DFT results

DFT-r2SCAN run on La-Ni-Ag compound La2Ni2Ag3 (C2/m, monoclinic) finished: Drude plasma frequency = 3.22 eV, Fermi velocity vF (rms) = 4.16 ×10⁵ m/s, interconnect figure of merit ρλ = 20.8 ×10⁻¹⁶ Ω m², lowest free-carrier plasma energy = 2.45 eV, largest intraband plasma frequency = 3.84 eV, figure of merit ρλ along the optimal transport axis = 15.5 ×10⁻¹⁶ Ω m²
DFT-r2SCAN run on Nd5Ge3C (P63/mcm) finished: Drude plasma frequency = 1.62 eV, Fermi velocity vF (rms) = 1.61 ×10⁵ m/s, interconnect figure of merit ρλ = 34.1 ×10⁻¹⁶ Ω m², lowest free-carrier plasma energy = 0.94 eV, largest intraband plasma frequency = 2.46 eV, figure of merit ρλ along the optimal transport axis = 15.2 ×10⁻¹⁶ Ω m²
DFT-r2SCAN run on Cr-Mn-Zn compound CrMn2Zn (P4/mmm, tetragonal) finished: Drude plasma frequency = 4.60 eV, Fermi velocity vF (rms) = 4.78 ×10⁵ m/s, interconnect figure of merit ρλ = 12.5 ×10⁻¹⁶ Ω m², lowest free-carrier plasma energy = 4.38 eV, largest intraband plasma frequency = 4.71 eV, figure of merit ρλ along the optimal transport axis = 11.7 ×10⁻¹⁶ Ω m²
DFT-r2SCAN run on Dy-Ag-Pb compound DyAgPb (P6_3mc, hexagonal) finished: Drude plasma frequency = 1.93 eV, Fermi velocity vF (rms) = 5.33 ×10⁵ m/s, interconnect figure of merit ρλ = 77.7 ×10⁻¹⁶ Ω m², lowest free-carrier plasma energy = 1.35 eV, largest intraband plasma frequency = 2.17 eV, figure of merit ρλ along the optimal transport axis = 64.4 ×10⁻¹⁶ Ω m²
DFT-r2SCAN run on Y-Pt-Al-Sn compound Y2Pt4AlSn3 (P-4m2, tetragonal) finished: Drude plasma frequency = 4.70 eV, Fermi velocity vF (rms) = 5.93 ×10⁵ m/s, interconnect figure of merit ρλ = 13.9 ×10⁻¹⁶ Ω m², lowest free-carrier plasma energy = 3.75 eV, largest intraband plasma frequency = 5.11 eV, figure of merit ρλ along the optimal transport axis = 11.7 ×10⁻¹⁶ Ω m²
DFT-r2SCAN run on titanium chromium silicide Ti4CrSi3 (I4/mcm, tetragonal) finished: Drude plasma frequency = 2.00 eV, Fermi velocity vF (rms) = 2.09 ×10⁵ m/s, interconnect figure of merit ρλ = 27.9 ×10⁻¹⁶ Ω m², lowest free-carrier plasma energy = 1.75 eV, largest intraband plasma frequency = 2.43 eV, figure of merit ρλ along the optimal transport axis = 20.2 ×10⁻¹⁶ Ω m²
DFT-r2SCAN run on yttrium gallium selenide Y2GaSe (R-3m, rhombohedral) finished: Drude plasma frequency = 3.64 eV, Fermi velocity vF (rms) = 6.04 ×10⁵ m/s, interconnect figure of merit ρλ = 22.7 ×10⁻¹⁶ Ω m², lowest free-carrier plasma energy = 2.62 eV, largest intraband plasma frequency = 4.05 eV, figure of merit ρλ along the optimal transport axis = 18.1 ×10⁻¹⁶ Ω m²
DFT-r2SCAN run on Sr-Mg-Pd compound Sr8MgPd2 (C2/m, monoclinic) finished: Drude plasma frequency = 2.14 eV, Fermi velocity vF (rms) = 2.79 ×10⁵ m/s, interconnect figure of merit ρλ = 33.3 ×10⁻¹⁶ Ω m², lowest free-carrier plasma energy = 1.97 eV, largest intraband plasma frequency = 2.35 eV, figure of merit ρλ along the optimal transport axis = 28.2 ×10⁻¹⁶ Ω m²
DFT-r2SCAN run on FeNi2 (C2/m) finished: Drude plasma frequency = 6.38 eV, Fermi velocity vF (rms) = 4.57 ×10⁵ m/s, interconnect figure of merit ρλ = 7.52 ×10⁻¹⁶ Ω m², lowest free-carrier plasma energy = 5.86 eV, largest intraband plasma frequency = 7.24 eV, figure of merit ρλ along the optimal transport axis = 4.69 ×10⁻¹⁶ Ω m²
DFT-r2SCAN run on europium titanium oxide EuTiO3 (I4/mcm, tetragonal) finished: Drude plasma frequency = 0.58 eV, Fermi velocity vF (rms) = 0.96 ×10⁵ m/s, interconnect figure of merit ρλ = 194 ×10⁻¹⁶ Ω m²
DFT-r2SCAN run on TiV5Ir2 (P-4m2) finished: Drude plasma frequency = 3.79 eV, Fermi velocity vF (rms) = 3.65 ×10⁵ m/s, interconnect figure of merit ρλ = 13.3 ×10⁻¹⁶ Ω m², lowest free-carrier plasma energy = 3.68 eV, largest intraband plasma frequency = 4.02 eV, figure of merit ρλ along the optimal transport axis = 11.9 ×10⁻¹⁶ Ω m²
DFT-r2SCAN run on Y-Pd-Pt-Al compound Y2PdPt4Al3 (P-4m2, tetragonal) finished: Drude plasma frequency = 4.09 eV, Fermi velocity vF (rms) = 5.78 ×10⁵ m/s, interconnect figure of merit ρλ = 17.5 ×10⁻¹⁶ Ω m², lowest free-carrier plasma energy = 3.08 eV, largest intraband plasma frequency = 4.51 eV, figure of merit ρλ along the optimal transport axis = 14.2 ×10⁻¹⁶ Ω m²
DFT-r2SCAN run on Ca-Cu-Zn compound Ca3Cu3Zn (Cmcm, orthorhombic) finished: Drude plasma frequency = 3.55 eV, Fermi velocity vF (rms) = 4.54 ×10⁵ m/s, interconnect figure of merit ρλ = 19.3 ×10⁻¹⁶ Ω m², lowest free-carrier plasma energy = 2.39 eV, largest intraband plasma frequency = 4.14 eV, figure of merit ρλ along the optimal transport axis = 15.2 ×10⁻¹⁶ Ω m²
DFT-r2SCAN run on Zr-Ti-Au compound Zr2TiAu (P4_2/mmc, tetragonal) finished: Drude plasma frequency = 2.44 eV, Fermi velocity vF (rms) = 2.36 ×10⁵ m/s, interconnect figure of merit ρλ = 22.0 ×10⁻¹⁶ Ω m², lowest free-carrier plasma energy = 2.24 eV, largest intraband plasma frequency = 2.53 eV, figure of merit ρλ along the optimal transport axis = 21.5 ×10⁻¹⁶ Ω m²
DFT-r2SCAN run on Sc-Hf-Zr compound ScHf2Zr4 (R-3m, rhombohedral) finished: Drude plasma frequency = 3.10 eV, Fermi velocity vF (rms) = 3.11 ×10⁵ m/s, interconnect figure of merit ρλ = 17.9 ×10⁻¹⁶ Ω m², lowest free-carrier plasma energy = 2.26 eV, largest intraband plasma frequency = 3.44 eV, figure of merit ρλ along the optimal transport axis = 15.2 ×10⁻¹⁶ Ω m²
DFT-r2SCAN run on TbNi2B2C (I4/mmm, tetragonal) finished: Drude plasma frequency = 4.74 eV, Fermi velocity vF (rms) = 4.20 ×10⁵ m/s, interconnect figure of merit ρλ = 10.2 ×10⁻¹⁶ Ω m², lowest free-carrier plasma energy = 4.17 eV, largest intraband plasma frequency = 5.01 eV, figure of merit ρλ along the optimal transport axis = 9.22 ×10⁻¹⁶ Ω m²
DFT-r2SCAN run on La-Zn-Al compound LaZn11Al (C2/m, monoclinic) finished: Drude plasma frequency = 5.51 eV, Fermi velocity vF (rms) = 9.01 ×10⁵ m/s, interconnect figure of merit ρλ = 15.6 ×10⁻¹⁶ Ω m², lowest free-carrier plasma energy = 4.91 eV, largest intraband plasma frequency = 6.52 eV, figure of merit ρλ along the optimal transport axis = 11.7 ×10⁻¹⁶ Ω m²
r2SCAN+rVV10 run on Y6Si2Te3Se (C2/m, monoclinic) finished: Drude plasma frequency = 3.45 eV, Fermi velocity vF (rms) = 6.06 ×10⁵ m/s, interconnect figure of merit ρλ = 26.1 ×10⁻¹⁶ Ω m², lowest free-carrier plasma energy = 2.87 eV, largest intraband plasma frequency = 3.86 eV, figure of merit ρλ along the optimal transport axis = 21.5 ×10⁻¹⁶ Ω m²
DFT-r2SCAN run on Sc4GaGeN (Cmcm, orthorhombic) finished: Drude plasma frequency = 1.25 eV, Fermi velocity vF (rms) = 3.34 ×10⁵ m/s, interconnect figure of merit ρλ = 115 ×10⁻¹⁶ Ω m², lowest free-carrier plasma energy = 1.02 eV, largest intraband plasma frequency = 1.61 eV, figure of merit ρλ along the optimal transport axis = 75.9 ×10⁻¹⁶ Ω m²
DFT-r2SCAN run on Ba3Ag2Sn7 (Cmmm) finished: Drude plasma frequency = 3.18 eV, Fermi velocity vF (rms) = 5.24 ×10⁵ m/s, interconnect figure of merit ρλ = 28.0 ×10⁻¹⁶ Ω m², lowest free-carrier plasma energy = 2.05 eV, largest intraband plasma frequency = 3.82 eV, figure of merit ρλ along the optimal transport axis = 20.4 ×10⁻¹⁶ Ω m²
DFT-r2SCAN run on Y-Pt-In compound Y3Pt4In2 (C2/m, monoclinic) finished: Drude plasma frequency = 3.91 eV, Fermi velocity vF (rms) = 4.95 ×10⁵ m/s, interconnect figure of merit ρλ = 17.0 ×10⁻¹⁶ Ω m², lowest free-carrier plasma energy = 2.83 eV, largest intraband plasma frequency = 4.87 eV, figure of merit ρλ along the optimal transport axis = 12.1 ×10⁻¹⁶ Ω m²
DFT-r2SCAN run on Mn5Co (C2/m) finished: Drude plasma frequency = 3.37 eV, Fermi velocity vF (rms) = 3.47 ×10⁵ m/s, interconnect figure of merit ρλ = 16.2 ×10⁻¹⁶ Ω m², lowest free-carrier plasma energy = 1.80 eV, largest intraband plasma frequency = 3.96 eV, figure of merit ρλ along the optimal transport axis = 11.9 ×10⁻¹⁶ Ω m²
DFT-r2SCAN run on Cu2Zn8Ga (C2/m) finished: Drude plasma frequency = 6.36 eV, Fermi velocity vF (rms) = 10.6 ×10⁵ m/s, interconnect figure of merit ρλ = 13.7 ×10⁻¹⁶ Ω m², lowest free-carrier plasma energy = 6.08 eV, largest intraband plasma frequency = 6.59 eV, figure of merit ρλ along the optimal transport axis = 13.3 ×10⁻¹⁶ Ω m²
DFT-r2SCAN run on Ti-Cu-Bi compound Ti8CuBi2 (C2/m, monoclinic) finished: Drude plasma frequency = 1.47 eV, Fermi velocity vF (rms) = 1.45 ×10⁵ m/s, interconnect figure of merit ρλ = 35.8 ×10⁻¹⁶ Ω m², lowest free-carrier plasma energy = 1.21 eV, largest intraband plasma frequency = 1.61 eV, figure of merit ρλ along the optimal transport axis = 30.3 ×10⁻¹⁶ Ω m²
DFT-r2SCAN run on Y6In2C (Fm-3m) finished: Drude plasma frequency = 2.11 eV, Fermi velocity vF (rms) = 2.96 ×10⁵ m/s, interconnect figure of merit ρλ = 34.0 ×10⁻¹⁶ Ω m², current spin polarisation P = 12 %
DFT-r2SCAN run on Mg-Ir compound Mg13Ir (C2/m, monoclinic) finished: Drude plasma frequency = 4.34 eV, Fermi velocity vF (rms) = 6.94 ×10⁵ m/s, interconnect figure of merit ρλ = 20.0 ×10⁻¹⁶ Ω m², lowest free-carrier plasma energy = 4.20 eV, largest intraband plasma frequency = 4.55 eV, figure of merit ρλ along the optimal transport axis = 18.7 ×10⁻¹⁶ Ω m²
DFT-r2SCAN run on Mg-Ti-Pd-Au compound MgTiPdAu (F-43m, cubic) finished: Drude plasma frequency = 4.91 eV, Fermi velocity vF (rms) = 4.47 ×10⁵ m/s, interconnect figure of merit ρλ = 9.61 ×10⁻¹⁶ Ω m²
r2SCAN+rVV10 run on lanthanum indium antimonide La4InSb2 (I-42d, tetragonal) finished: Drude plasma frequency = 1.42 eV, Fermi velocity vF (rms) = 1.70 ×10⁵ m/s, interconnect figure of merit ρλ = 46.3 ×10⁻¹⁶ Ω m², lowest free-carrier plasma energy = 1.38 eV, largest intraband plasma frequency = 1.49 eV, figure of merit ρλ along the optimal transport axis = 43.7 ×10⁻¹⁶ Ω m²
DFT-r2SCAN run on Sr-Pt-Au compound Sr6PtAu3 (P2_1/c, monoclinic) finished: Drude plasma frequency = 2.14 eV, Fermi velocity vF (rms) = 3.42 ×10⁵ m/s, interconnect figure of merit ρλ = 39.5 ×10⁻¹⁶ Ω m², lowest free-carrier plasma energy = 1.79 eV, largest intraband plasma frequency = 2.45 eV, figure of merit ρλ along the optimal transport axis = 32.4 ×10⁻¹⁶ Ω m²
DFT-r2SCAN run on Hf-Nb-Mn compound Hf3NbMn4 (Pmmm, orthorhombic) finished: Drude plasma frequency = 4.13 eV, Fermi velocity vF (rms) = 3.61 ×10⁵ m/s, interconnect figure of merit ρλ = 11.5 ×10⁻¹⁶ Ω m², lowest free-carrier plasma energy = 3.70 eV, largest intraband plasma frequency = 4.44 eV, figure of merit ρλ along the optimal transport axis = 9.35 ×10⁻¹⁶ Ω m²
DFT-r2SCAN run on Ca-Pd-Bi compound CaPd2Bi (Fm-3m, cubic) finished: Drude plasma frequency = 5.24 eV, Fermi velocity vF (rms) = 7.22 ×10⁵ m/s, interconnect figure of merit ρλ = 13.5 ×10⁻¹⁶ Ω m²
DFT-r2SCAN run on Ta (Im-3m) finished: Drude plasma frequency = 8.94 eV, Fermi velocity vF (rms) = 6.76 ×10⁵ m/s, interconnect figure of merit ρλ = 4.33 ×10⁻¹⁶ Ω m²; vs observed: plasma energy 7.2 eV (295 K, Drude fit)